DFT results

- Co2NiPd11Sb2 (cobalt nickel palladium antimonide) (I4/mmm): r2SCAN meta-GGA cell volume per atom 15 Å3/atom
- Cs2TiSb2 (cesium titanium antimonide) (Ibam), neutral vacancy on the cesium sublattice, 30-atom supercell, referenced to the pure elements: TM (remark: doubtful: it includes the strain energy of another functional's geometry) ΔEf 2.0 eV
- AgGaTe2 (silver gallium telluride) (I-42d): DFT (PBEsol) cell volume per atom 30 Å3/atom [experiment: volume = 29.51 Å³/atom (diffraction)]
- Mg2PdO4 (Cmmm): DFT (PBEsol) G_VRH 73.18 GPa, modulus of elasticity (Hill average) 181.6 GPa, Poisson's ratio (Voigt–Reuss–Hill average) 0.241